First-principles data

1. MoSTe (space group #8): rVV10 average volume per atom 22.8 Å³ per atom
2. Al2AsGa2N2P (space group #3): PET-OMAD-S (machine-learned potential) average volume per atom 15.6 Å³ per atom
3. N4NbTi3 (space group #123): MACE-MPA-0 (machine-learned potential) average volume per atom 9.9 Å³ per atom
4. rock-salt ytterbium(II) sulfide: revTPSS average volume per atom 22.2 Å³ per atom; vs expt.: volume = 22.87 Å³/atom (diffraction)
5. AlAs4B4Ga3N4 (space group #187): MACE-MPA-0+D3(BJ) (machine-learned potential) average volume per atom 14.5 Å³ per atom
6. ordered Si1.5Ge1.5N4 (space group #166): PET-MAD-S 1.6 (machine-learned potential) average volume per atom 9.0 Å³ per atom
7. ordered Ti1.5Zr1.5N2 (space group #8): PW91 average volume per atom 13.2 Å³ per atom
8. ordered Cd0.5Zn0.5S (space group #160): PET-MAD-S 1.6+D3(BJ) (machine-learned potential) average volume per atom 22.0 Å³ per atom
9. WC-type niobium(III) nitride: LDA average volume per atom 10.5 Å³ per atom; vs expt.: volume = 10.44 Å³/atom (diffraction)
10. Cu3S3SeTa (space group #160): PBEsol average volume per atom 20.4 Å³ per atom
11. Cd4S4SeZn (space group #8): r2SCAN average volume per atom 24.8 Å³ per atom
12. C2HfSi (space group #156): PET-OMAD-S (machine-learned potential) average volume per atom 13.0 Å³ per atom
13. Ag2Ga2S3Se (space group #5): MACE-MPA-0 (machine-learned potential) average volume per atom 23.1 Å³ per atom
14. AlB2N3 (space group #156): PET-OMat-S (machine-learned potential) average volume per atom 7.5 Å³ per atom
15. GeN2OSi (space group #9): SevenNet-0 (machine-learned potential) average volume per atom 13.2 Å³ per atom
16. Rb2Sb2Al2O7 (space group P-3m1): SevenNet-0 (machine-learned potential) average volume per atom 18.9 Å³ per atom
17. HfGeTe4 (space group Cmc21): PET-OMAD-S (machine-learned potential) average volume per atom 28.3 Å³ per atom; vs expt.: volume = 29.03 Å³/atom (290 K, diffraction)
18. ordered In0.5Ga0.5Te (space group #187): vdW-DF-C09 average volume per atom 32.7 Å³ per atom
19. FeNi (space group #221): PBEsol average volume per atom 11.0 Å³ per atom; vs expt.: FeNi (P4/mmm): volume = 11.49 Å³/atom (diffraction)
20. Cr2Tl (space group #139): r2SCAN average volume per atom 14.9 Å³ per atom
21. INaO3 (space group #198): MACE-MPA-0 (machine-learned potential) average volume per atom 16.6 Å³ per atom; vs expt.: INaO3 (Pna21): volume = 14.94 Å³/atom (diffraction)
22. hcp La (space group P63/mmc): PET-OMat-S (machine-learned potential) average volume per atom 37.6 Å³ per atom; vs expt.: La (Fm-3m): volume = 37.30 Å³/atom (diffraction)
23. KNi2Se2 (space group #139): PET-OMat-S (machine-learned potential) average volume per atom 20.4 Å³ per atom; vs expt.: volume = 20.49 Å³/atom (diffraction)
24. C4N4Ta3VZr4 (space group #156): PBEsol average volume per atom 11.5 Å³ per atom